{"compound": "CoSe", "space_group": "P-3m1", "system": "neutral Co interstitial, 36-atom cell", "method": "r2SCAN", "density of electronic states g(E) within roughly 0.4 eV on either side of the Fermi level [states/eV per atom]": 0.908}
{"compound": "RhAs", "space_group": "No. 62", "system": "(100) surface plane, 11.2 Å film", "method": "HSE06", "density of electronic states g(E) within roughly 0.2 eV on either side of the Fermi level [states/eV per atom]": 0.327}
{"compound": "YScCu2", "space_group": "No. 123", "system": "(110) surface plane, 4.7 Å film", "method": "r2SCAN", "E_surf [J/m2]": 1.20}
{"compound": "Li2NiO2", "space_group": "No. 164", "method": "PBEsol", "average volume per atom [Å³ per atom]": 8.2, "expt.": "Li2NiO2 (Immm): volume = 9.39 Å³/atom (diffraction)"}
{"compound": "In4GaAl3P8", "space_group": "No. 8", "system": "Tl dopant on an Al site (site 2 of 2), 1 in 6", "method": "HSE06", "computed widest gap in the density of states around EF [eV]": 1.958, "computed highest occupied to lowest unoccupied eigenvalue gap [eV]": 1.958}
{"compound": "YBiO3", "space_group": "R3c", "system": "Sb substituting for Bi, 1 in 6", "method": "LAK", "remark": "doubtful: it includes the strain energy of another functional's geometry", "energy of substitution [eV]": -0.31}
{"compound": "Ba2Se3", "space_group": "No. 36", "system": "(010) surface plane, 4.4 Å film", "method": "HSE06", "computed electronic band gap [eV]": 2.87}
{"compound": "Cs2Rb2AsI", "space_group": "No. 8", "method": "HSE06", "computed electronic band gap [eV]": 0.22}